tetragonal Au3Cu (I4/mmm, no. 139) by DFT-HSE06 → K_0 142 GPa
orthorhombic Mn15Co (Cmmm, no. 65), in the unit cell of V15Co by DFT-r2SCAN → average DOS within approximately ±0.4 eV of the Fermi level 0.992 states/eV per atom, spin polarisation of the electronic states near the Fermi level -25.33 %, maximum site-projected spin moment 3.674 μ_B
rhombohedral C12H12CrO6 (R3, no. 146), pressure: 1.5 GPa by rVV10 → V/N 8.9 A^3/atom [measured: C12H12CrO6 (R3) at ambient pressure: volume = 10.30 Å³/atom (293 K, diffraction)]
orthorhombic SnC6Si (Amm2, no. 38), -2% [010] uniaxial strain by rev-vdW-DF2 (remark: doubtful: the k-mesh, or the interpolation on it, may be too coarse) → R(589 nm) 20.28 %, refractive index at 589 nm 2.276, extinction coefficient at 589 nm 0.829
monoclinic C2H6Zn (P2_1/c, no. 14), pressure: 2 GPa by MACE-MPA-0+D3(BJ) (machine-learned potential) (remark: doubtful: it relaxed to a cell whose proportions differ from the given one's by over 8%) → V/N 9.4 A^3/atom
orthorhombic MgGa2Te4 (Fmm2, no. 42) by HSE12 → calculated bandgap 1.61 eV
orthorhombic C2N2Te3 (Pnma, no. 62), (100) biaxial strain, ε = +2.4% by HSEsol → calculated direct gap E_g,dir 2.300 eV
triclinic C14H4S12 (P-1, no. 2), pressure: 4 GPa by rVV10 → V/N 13.0 A^3/atom [measured: C14H4S12 (P-1) at ambient pressure: volume = 15.67 Å³/atom (292 K, diffraction)]